KPbF3 [Pm-3m] was studied in hybrid DFT (HSE06), where its calculated smallest valence-to-conduction band gap at the same k-point equals 3.822 eV.
C28H20N2O4 [C2/c] (pressure: 3 GPa) was studied in HSE06+D3(BJ), where its calculated smallest valence-to-conduction band gap at the same k-point equals 1.853 eV.
Within GW (G0W0@HSE06), Mg3SnSi2O8 [C2/m] ((100) plane strained biaxially by +1%) is found to have a calculated smallest valence-to-conduction band gap at the same k-point of 4.668 eV.
RbNaTa2O6 [Amm2] (lattice parameters set to KNaTa2O6 values) was studied in HSE06@PBE, where its calculated smallest valence-to-conduction band gap at the same k-point equals 4.168 eV.
SnCdSSe [P2/m] (on the lattice of SnGeSSe) was studied in hybrid DFT (HSE06), where its calculated smallest valence-to-conduction band gap at the same k-point equals 0.598 eV.
PbCd4Se5 [Imm2] (-3% axial strain in the [001] direction) was studied in hybrid DFT (HSE06), where its calculated smallest valence-to-conduction band gap at the same k-point equals 2.221 eV, its strain energy per atom equals 1.632 meV atom⁻¹ and its applied uniaxial stress (σ > 0 for tension) equals -0.506 GPa.
Within HISS, C6H8N10O10 [P-1] (pressure: 1.5 GPa) is found to have a calculated smallest valence-to-conduction band gap at the same k-point of 3.824 eV.
C6H4S4 [P21/c] was studied in r2SCAN+D3(BJ)-ATM, where its calculated smallest valence-to-conduction band gap at the same k-point equals 1.432 eV.
Within DFT (LDA), alpha-MgCl2 [R-3m] is found to have a calculated smallest valence-to-conduction band gap at the same k-point of 5.122 eV. Measurements on MgCl2 (R-3m) find a band gap of 7.5 eV (estimated from Cl K X-ray emission and absorption spectra).
Mg4ZnSe5 [R-3m] was studied in hybrid DFT (HSE06), where its calculated smallest valence-to-conduction band gap at the same k-point equals 2.340 eV and its median optical transition energy E_med equals 6.404 eV.
Mg4Te2I3Br [Cm] was studied in HSE06+D3(BJ), where its calculated smallest valence-to-conduction band gap at the same k-point equals 2.241 eV, its harmonic mean of the directional hole effective masses equals 0.398 m₀, its polycrystalline shear modulus in the Voigt-Reuss-Hill approximation equals 16.50 GPa, its E_VRH equals 41.31 GPa and its Hill-averaged Poisson ratio equals 0.252.
Within rSCAN, InBiSe2 [R3m] (+0.5% axial strain in the [1-100] direction) is found to have a calculated smallest valence-to-conduction band gap at the same k-point of 0.527 eV.
TlHgNO3Cl2 [P63/mmc] was studied in SG4 (remark: doubtful: it relaxed to a cell whose proportions differ from the given one's by over 8%), where its calculated smallest valence-to-conduction band gap at the same k-point equals 3.071 eV.
Within GFN1-xTB (tight binding), GeSi13 [Cm] (-0.8% axial strain in the [010] direction) is found to have a calculated smallest valence-to-conduction band gap at the same k-point of 0.570 eV.
rhombohedral perovskite LaAlO3 ((10-10) plane strained biaxially by +1%) was studied in CAM-B3LYP, where its calculated smallest valence-to-conduction band gap at the same k-point equals 8.660 eV. Experimentally, unstrained LaAlO3 (R-3c) has a band gap of 5.6 eV (single crystal, optical measurement).
CsCuF6 [R-3] ((10-10) plane strained biaxially by +1.5%) was studied in DFT-PBEsol, where its calculated smallest valence-to-conduction band gap at the same k-point equals 0.722 eV.
Li2ZnSiTe4 [I-4] was studied in hybrid DFT (HSE06), where its calculated smallest valence-to-conduction band gap at the same k-point equals 2.671 eV and its harmonic mean of the directional hole effective masses equals 0.395 m₀.
Within HSE06+D3, C2H6Cd [P21/c] is found to have a calculated smallest valence-to-conduction band gap at the same k-point of 5.078 eV.
Within r2SCAN+D3(BJ), C5H11NO5 [Cc] (pressure: 2 GPa) is found to have a calculated smallest valence-to-conduction band gap at the same k-point of 5.475 eV.
NbNO2F6 [C2/m] (at 0.5 GPa) was studied in DD-RSH-CAM, where its calculated smallest valence-to-conduction band gap at the same k-point equals 10.14 eV.
Within hybrid DFT (HSE06), Mg2MoO5 [Cmcm] (pressure: 10 GPa) is found to have a calculated smallest valence-to-conduction band gap at the same k-point of 3.475 eV.
PbLa2Nb2O9 [I4/mmm] (lattice parameters set to BaLa2Nb2O9 values) was studied in PBE0, where its calculated smallest valence-to-conduction band gap at the same k-point equals 4.153 eV.
Within DFT (r2SCAN), In5Ga3P4As4 [Cm] ((010) plane strained biaxially by +1%) is found to have a calculated smallest valence-to-conduction band gap at the same k-point of 0.516 eV.
SrAg2SnS4 [I222] (-0.8% axial strain in the [010] direction) was studied in N12-SX, where its calculated smallest valence-to-conduction band gap at the same k-point equals 1.870 eV.